First-principles data

We ran DFT (PBEsol) on BiIn$_{2}$LaTeS$_{3}$ (Pm) (remark: doubtful) and found that its average electron effective mass is 0.13 m_0. We ran hybrid DFT (HSE06) on Ti$_{5}$AgPt$_{4}$ (Pmmm) and found that its calculated band gap is 0.0 eV. When Mo$_{3}$Ta$_{2}$Ti (Cmm2) is calculated with DFT (r2SCAN), the electronic density of states near the Fermi level (within about 0.2 eV) is 0.992 states/eV per atom, the unscreened plasma energy averaged over polarisation directions is 5.964 eV and the orientationally averaged ρλ figure of merit is 7.446 10⁻¹⁶ Ω m². We ran SG4 on RbTlSiSe3 (P1) and found that its directional harmonic mean hole mass ⟨1/m$_{h}$*⟩⁻¹ is 1.349 m_0. We ran DFT (PBEsol) on B$_{7}$N$_{6}$Sb (R3m) (remark: doubtful: the cell is unstable against strain in DFT) and found that its elastic stiffness constant C$_{11}$ is 681.7 GPa, its elastic stiffness constant C$_{12}$ is 144.8 GPa, its elastic stiffness constant C$_{13}$ is 12.44 GPa, its elastic stiffness constant C$_{33}$ is 239.3 GPa and its elastic stiffness constant C$_{44}$ is -430.6 GPa. When ordered Mg$_{0.8}$Zn$_{0.2}$O (R$\bar{3}$m) is calculated with hybrid DFT (HSE06), the calculated band gap is 5.3 eV. When GaCdAsS (R3m) ((0001) plane strained biaxially by +1%) is calculated with DFT (PBEsol), the strain energy is 1.276 meV atom⁻¹ and the mean in-plane normal stress in the tension-positive convention is 1.235 GPa. We ran hybrid DFT (HSE06) on BaAu2Ga (R-3m) and found that its B$_{0}$ is 53 GPa. We ran DFT (PBEsol) on TiMo5Ir2 (P-4m2) and found that its B$_{0}$ is 286 GPa. We ran DFT (LDA) on Ag1 Bi1 Li1 Lu1 Te4 (P2/m) (remark: doubtful: it includes the strain energy of another functional's geometry) and found that its enthalpy of mixing ΔH$_{mix}$ from the P2/m end members Li$_{2}$LuBiTe$_{4}$ and Ag$_{2}$LuBiTe$_{4}$ is -15.78 meV atom⁻¹. We ran DFT (PBEsol) on purple plague (AuAl2) (Fm-3m) (+2.4% biaxial strain in the (001) plane) and found that its min. optical phonon freq. at Γ (imag. as negative) is 214.1 cm-1. When Al$_{4}$AgZnAu$_{4}$Sr$_{2}$ (C2/m) (at 2 gigapascals) is calculated with DFT (PBEsol), the cell volume per atom is 20 A^3/atom. When Rh$_{2}$Ta (Cmcm) ((010) plane strained biaxially by -3.6%) is calculated with DFT (PBEsol) (remark: without LO-TO splitting), the highest Γ-point phonon frequency is 252 cm-1. When AuCo$_{2}$Hf (P4/mmm) is calculated with MS-B86bl, the electronic density of states near the Fermi level (within about 0.4 eV) is 0.359 states/eV per atom, the spin polarization around the Fermi energy is -60.97 % and the largest on-site spin moment is 0.712 Bohr magnetons. We ran DFT (r2SCAN) on MoGe (P4/nmm) and found that its min. optical phonon freq. at Γ (imag. as negative) is 163.8 cm-1, its ρ$_{ph}$(300 K) in the ab plane is 17.03 μΩ-cm, its phonon-limited resistivity along the c axis at 300 K is 26.20 μΩ-cm, its EPC constant λ is 0.209 and its 300 K electron mean free path is 12.20 nm. We ran PET-OMAD-S (machine-learned potential) on MAX-phase GaMo$_{2}$C and found that its ΔE$_{f}$ is -0.2 eV/atom. When ordered Sn$_{0.5}$Ge$_{0.5}$ (Cm) is calculated with LAK, the electronic density of states near the Fermi level (within about 0.2 eV) is 0.357 states/eV per atom and the mean Fermi velocity ⟨v$_{F}$⟩ is 6.324 10⁵ m/s. We ran DFT (PBEsol) on CuRhIrTi (Pmmm) (remark: without LO-TO splitting) and found that its highest Γ-point phonon frequency is 241 cm-1. When SnSrK$_{2}$Te$_{4}$ (I$\bar{4}$2m) (ε_[100] = -0.75%, uniaxial) is calculated with DFT (PBEsol) (remark: doubtful), the static dielectric constant κ is 12. When Nb5Ni (P4/mmm) is calculated with DFT (PBEsol), the min. optical phonon freq. at Γ (imag. as negative) is 67.89 cm-1. We ran DFT (r2SCAN) on ZnCdMgS$_{3}$ (Cm) and found that its relative permittivity ε$_{r}$ (electronic contribution, averaged over directions) is 4.814 and its static refractive index n(0) averaged over directions is 2.194. In experiments on MgO (Fm-3m), the volume is 9.35 Å³/atom (300 K, diffraction). We ran DFT (LDA) on MgO (Pm-3m) and found that its cell volume per atom is 9 A^3/atom. When VSe (P6$_{3}$/mmc) ((0001)-plane biaxial strain: -2.4%, cell clamped out of plane) is calculated with DFT (LDA) (remark: not the ground state), the magnetic moment is 0.7 μB/atom. We ran DFT (PBEsol) on Au2ZnGeS4 (I-4) and found that its ΔE$_{f}$ is -0.3 eV/atom. We ran SCAN+rVV10 on GaAlInP$_{3}$ (Cc) and found that its ΔE$_{f}$ is -0.5 eV/atom. We ran TPSS on Al$_{4}$PAs$_{2}$Sb (P$\bar{4}$m2) and found that its ΔE$_{f}$ is -0.4 eV/atom. When Au$_{3}$Na$_{2}$KSbP (R3m) ((0001)-plane biaxial strain: +1.6%, cell clamped out of plane) is calculated with hybrid DFT (HSE06), the calculated E$_{g}$^dir is 1.092 eV, the strain energy is 2.408 meV atom⁻¹ and the mean in-plane normal stress in the tension-positive convention is 0.895 GPa. When AuPtBa$_{2}$ (Amm2) is calculated with hybrid DFT (HSE06), the min. optical phonon freq. at Γ (imag. as negative) is 50.61 cm-1. When Al$_{8}$Zr$_{3}$Y (P3m1) is calculated with PET-OMat-S (machine-learned potential), the elastic stiffness constant C$_{44}$ is 76.48 GPa, the ν$_{VRH}$ is 0.194, the polycrystalline longitudinal elastic wave velocity v$_{l}$ is 6.869 km/s, the polycrystalline shear wave velocity is 4.232 km/s and the Debye temperature from elastic wave velocities is 526.9 K. We ran hybrid DFT (HSE06) on Ni$_{4}$Sr$_{3}$BaSi$_{4}$ (I4mm) ((100) plane strained biaxially by +1.5%) and found that its calculated band gap is 0.0 eV. We ran HISS on ordered Sn$_{0.25}$Ge$_{0.75}$O$_{2}$ (R$\bar{3}$) (remark: doubtful: the cell and its end members may not have kept one structure) and found that its enthalpy of mixing ΔH$_{mix}$ from the Pa$\bar{3}$ end members SnO$_{2}$ and GeO$_{2}$ is -10.40 meV atom⁻¹. We ran rSCAN on LiMgSeCl (R3m) (remark: doubtful: it includes the strain energy of another functional's geometry) and found that its ΔE$_{f}$ is -1.7 eV/atom.